Simulation summary

| compound | symmetry | system | functional | result | expt. |
|---|---|---|---|---|---|
| Mg2Ir5SiB2 | P4/mbm, #127 | - | r²SCAN | volume 12.6 Å³/atom | volume = 12.56 Å³/atom (diffraction) |
| intermetallic Y2Ag5 | Ibam, #72 | - | r²SCAN | density 8.06 g/cm³; energy above competing phases 50 meV/atom; cohesive energy 3.46 eV/atom; states at Fermi level 0.65 per eV per atom | - |
| hafnium zirconium nitride (Hf2ZrN2) | R-3m, #166 | - | LDA | net magnetic moment 0.00 μB/atom | - |
| gallium aluminum arsenide (GaAl4As5) | Imm2, #44 | neutral Al vacancy | r²SCAN | change of the net moment by a vacancy 2.88 μB | - |
| Ca3NiTi8F40 | P1 | (100) surface | GGA-PBEsol | surface energy 0.14 J/m2 | - |
| barium zinc phosphide (Ba2Zn2P3) | C2/m, #12 | interstitial Cl atom | r2SCAN+rVV10 | volume that one added Cl atom takes up 53.8 Å³; change of the cell's net moment with one Cl atom added 0.00 μB | - |
| Pd5S2 | C2/c | - | r2SCAN+rVV10 | shear modulus 29 GPa; Young's modulus 81 GPa | - |
| Y5Ge3N | P63/mcm, #193 | - | r2SCAN+rVV10 | volume 21.6 Å³/atom | - |
| zirconium iridium arsenide (ZrIrAs) | Pnma, #62 | nonmagnetic calculation | r²SCAN | volume 16.6 Å³/atom | - |
| Ba4GeSiS8 | Pmc21, #26 | - | r2SCAN+rVV10 | volume 26.4 Å³/atom | - |
| rubidium niobium selenide (RbNb6Se8) | P-3, #147 | (10-10) slab | the study of adsorption in HSE06 (starting from r2SCAN+rVV10's structures) | adsorption energy of CO by HSE06 -2.39 eV | - |
| NiAs-type manganese antimonide | - | (10-12) slab | r²SCAN | work function 4.38 eV | - |
| intermetallic Ti5Rh6In | P2/m, #10 | - | r2SCAN+rVV10 | formation energy -0.79 eV/atom | - |
| intermetallic Ti3MoIr2 | Cmmm, #65 | (010) slab | r²SCAN | adsorption energy of H by r2SCAN -0.959 eV | - |
| Ti3VC2 | Imma | - | r²SCAN | bulk modulus 199 GPa | - |
| LuU2O2Se3 | I4/mmm, #139 | - | r²SCAN | formation energy -2.61 eV/atom | - |